DFT-PBEsol run on La3Cu4P4 (space group Immm, No. 71) finished: density of electronic states g(E) within roughly 0.4 eV on either side of the Fermi level = 0.379 states/eV per atom
DFT-PBEsol run on WRh, (110) slab, approximately 8 Å thick, {100} in cubic notation, with iridium replacing the outermost rhodium finished: density of electronic states g(E) within roughly 0.2 eV on either side of the Fermi level = 1.012 states/eV per atom
DFT-r2SCAN run on V2W5Mo5 (space group C2/m), neutral Mo vacancy (site 3 of 3), 36-atom cell finished: average outward breathing displacement of the defect's nearest neighbours = -0.022 angstrom, largest atomic shift in the host crystal = 0.042 angstrom
DFT-r2SCAN run on InGa2BAs4 (space group Cm, No. 8) finished: atomic volume = 21.7 Å^3/atom
HSE12s run on vanadium diselenide (space group Cmcm, No. 63) finished: largest local magnetic moment (spin contribution) = 1.361 Bohr magnetons
r2SCAN0 run on chalcopyrite silver aluminum telluride finished: theoretical largest Eg near the Fermi energy = 3.032 eV, theoretical energy gap between occupied and unoccupied states = 3.032 eV; vs expt.: band gap = 2.35 eV
DFT-HSE06 run on Sr2RuPt3Ge4 (space group P-4m2), neutral Pt interstitial, 30-atom cell, from the pure elements (remark: doubtful: it includes the strain energy of another functional's geometry) finished: E_f = 1.24 eV
PET-MAD-S 1.6+D3(BJ) (machine-learned potential) run on Po2Bi2S (space group R-3m, No. 166), atomically thin sheet, 1-layer finished: cleaving energy = 0.37 J/m^2
DFT-PBEsol run on NiAg5Cu6Sn4 (space group Pm, No. 6), neutral Ag-on-Cu antisite defect (next to 2 Ag, 4 Cu, 2 Ni and 4 Sn), 32-site supercell finished: average outward breathing displacement of the defect's nearest neighbours = 0.054 angstrom, largest atomic shift in the host crystal = 0.097 angstrom
DFT-r2SCAN run on Rh2CoRu5Ni4 (space group Cm, No. 8) (remark: doubtful: the reference from which the result counts may be unsound) finished: mixing enthalpy with respect to Amm2 RhCo3Ni2 and Amm2 RhRu3Ni2 = 18.43 meV/atom
DD-RSH-CAM run on HgGaAlS3Se (space group P1), neutral Se-on-Hg antisite, 35-atom cell finished: theoretical largest Eg near the Fermi energy = 2.676 eV, theoretical energy gap between occupied and unoccupied states = 2.676 eV
DFT-r2SCAN run on Cs2RbTaS2Se2 (space group Fmm2) finished: transverse elastic wave velocity in the polycrystal = 1.080 km s⁻¹, Debye temperature from elastic wave velocities = 107.5 K
DFT-HSE06 run on Tl5F3Br2 (space group C2/m) finished: electron effective mass = 0.48 m_0
DFT-r2SCAN run on Pt5Zn (space group P4/mmm, No. 123) finished: density of electronic states g(E) within roughly 0.4 eV on either side of the Fermi level = 1.001 states/eV per atom
DFT-HSE06 run on InGa7Sb8 (space group Pmm2), neutral Ga-on-Sb antisite (site 2 of 6), 32-atom cell, from the pure elements (remark: doubtful: it includes the strain energy of another functional's geometry) finished: E_f = 1.59 eV
MEAM (force field) run on PtCu3 (space group P63/mmc), (0001) surface, 10.6 Å film finished: specific surface energy = 1.38 J/m^2